DFT results

CdSnS2 (cadmium tin sulfide) [P4/mmm, tetragonal], (110) face, film 8.4 angstroms in thickness
functional: PBE+D3(BJ)
theoretical energy gap: 0.00 eV

Ti2TaW3 [P3m1], (11-20) surface, 4.5 Å film
functional: LDA
theoretical energy gap: 0.00 eV

SiO2 (silicon(IV) oxide), slab cut parallel to the (110) plane, thickness ≈ 12 Å
functional: LDA
theoretical energy gap: 3.89 eV

(001)-oriented ordered Sn0.5Si0.5O2 surface [P-421m, tetragonal], film 11.9 angstroms in thickness
functional: PBE+D3(BJ)
remark: doubtful: so small a gap may close between the k-points
theoretical energy gap: 0.06 eV

Ga3P2As [I-4m2, tetragonal]
functional: LDA
theoretical energy gap: 1.18 eV

WSSe [P-3m1, trigonal], 2D sheet, 2 layers thick
functional: PBE+D3(BJ)
theoretical energy gap: 1.36 eV
measured: WSSe (P3m1): optical gap 1.9 eV (film, 1 layer, 0 K, photoluminescence)

M'-yttrium orthotantalate
functional: PBEsol
theoretical energy gap: 3.97 eV
measured: optical gap 5.1 eV (at an unstated temperature, from absorption and luminescence, on a powder)

W3MoS2O6 [Cm, monoclinic]
functional: LDA
theoretical energy gap: 0.81 eV

HfSSe [C2/m, monoclinic], 2D sheet, 3 layers thick
functional: HSE06@PBE
theoretical energy gap: 1.43 eV

RhPd, (110) film, about 8 Å thick ({100} on the underlying cubic axes), with Pt for the outermost Pd
functional: PBE
theoretical energy gap: 0.00 eV

Hf5ZrCN5 [Cm, monoclinic]
functional: r2SCAN
theoretical energy gap: 0.00 eV

Sb8Se6Te3S3, sheet
functional: HSE06
remark: doubtful: a label or description may not fit the structure that was computed
theoretical energy gap: 1.10 eV

TiMoTe4 (titanium molybdenum telluride) [Pmn21, orthorhombic], 2D sheet, number of layers: 1
functional: r2SCAN+rVV10
theoretical energy gap: 0.00 eV

HAlO2 [Pa-3], (001) surface, 4.8 Å film
functional: HSE06@PBE
theoretical energy gap: 6.01 eV

chalcopyrite CuInS2 [I-42d], (110) surface, 5.8 Å film
functional: HSE06
theoretical energy gap: 1.95 eV
measured: bulk CuInS2 (chalcopyrite, I-42d): band gap 1.5 eV

NbPO5 (niobyl phosphate) [P4/nmm, tetragonal]
functional: AM05
theoretical energy gap: 3.29 eV

CdTe (cadmium(II) telluride), slab cut parallel to the (10-10) plane, thickness ≈ 12 Å
functional: PBE
theoretical energy gap: 1.19 eV

1T-SnSSe, 2D sheet, 4 layers thick
functional: HSE06
remark: doubtful: the run may have ended in a false, metastable or unconverged electronic or spin state
theoretical energy gap: 1.23 eV
measured: SnSSe (alloy, P-3m1): band gap 1.59 eV (nanostructure, diffuse reflectance)

MgCd4STe4 [Cm]
functional: r2SCAN
theoretical energy gap: 1.35 eV

O'3-NaNiO2 [C2/m], (100) surface, 7.5 Å film
functional: optB88-vdW
theoretical energy gap: 0.00 eV

ordered Ga0.75Al0.25P [Cm, monoclinic]
functional: HSE06@PBE
theoretical energy gap: 2.28 eV

beta-GaS [P63/mmc], sheet, 2 layers
functional: PBEsol+D3
theoretical energy gap: 2.05 eV
measured: GaS (2H hexagonal, P63/mmc): band gap 2.7 eV (few layers, 5 layers, spectroscopic imaging ellipsometry)

B2 caesium chloride
functional: PBE
theoretical energy gap: 5.37 eV
measured: band gap 8.3 eV (CsCl type, mostly low-temperature values)

FeMn [P4/mmm], (101) surface, 7.9 Å film
functional: PBEsol
remark: doubtful
theoretical energy gap: 0.00 eV